Compound, Space group, Case, lab value, Method, Result
chalcopyrite copper aluminium diselenide, I4̄2d, V_Se, -, "r²SCAN+rVV10, against HSE06's band edges", "defect's donor level, below the conduction-band bottom 2.05 eV; defect's acceptor level, above the valence-band top 1.59 eV; defect's deepest level, from the nearer band edge 0.74 eV"
Zn4HfN4, P2/c, -, -, r2SCAN meta-GGA, volume 12.0 Å³/atom
LiCuIn2Te4, Pc, -, -, r²SCAN+rVV10, density 5.40 g/cm³; energy above competing phases 11 meV/atom; cohesive energy 3.16 eV/atom
C15 Cu₂Mg, -, -, "band gap 0 eV (a metal, no gap)", r2SCAN meta-GGA, theoretical band gap 0.00 eV
AlLi₅Se₄, P4̄2m, -, -, r2SCAN meta-GGA, volume 19.9 Å³/atom
Ta₂In₂O₅, Cmcm, -, -, r2SCAN meta-GGA, density 6.82 g/cm³; energy above competing phases 120 meV/atom; cohesive energy 6.16 eV/atom; states at Fermi level 0.13 per eV per atom
Cr3Si-type triniobium aluminide, -, (111) surface, -, DFT (PBEsol), surface energy 2.27 J/m2
BaCo₃P₄O₁₄, P2₁/c, -, -, r²SCAN+U, largest atomic moment 2.64 μB; magnetisation 0.00 T; lead of parallel spins over the best other order -2 meV per magnetic atom